| formula | space group | system | measured | functional | V/N [A^3/atom] |
|---|---|---|---|---|---|
| Cd₂Hg₂SSeTe₂ | #25 | ε_biax = -1.5% in the (010) plane | - | PET-MAD-S 1.6 (machine-learned potential) | 30.8 |
| HfSi | #63 | - | HfSi (Pnma): volume = 16.97 Å³/atom (diffraction) | PET-OMat-S (machine-learned potential) | 20.1 |
| Mg₄O₅Zn | #166 | ε_biax = -3% in the (101̄0) plane | - | DFT (PBE) | 9.3 |
| S₃SeTeZn₅ | #160 | ε_biax = -3.6% in the (0001) plane | - | Stillinger-Weber (force field) | 21.7 |
| TiMoN2 | P-6 | -1.5% uniaxial strain along [1-100] | - | DFT (PBEsol) | 10.1 |
| Fe₂ScTa | #225 | - | - | DFT (PBEsol) | 13.9 |
| Ti3VO8 | Cmmm | -1.2% biaxial strain in the (001) plane | - | DFT (PBEsol) | 10.0 |
| CGeSi₂ | #186 | ε_biax = +1.5% in the (0001) plane | - | DFT (PBE) | 16.0 |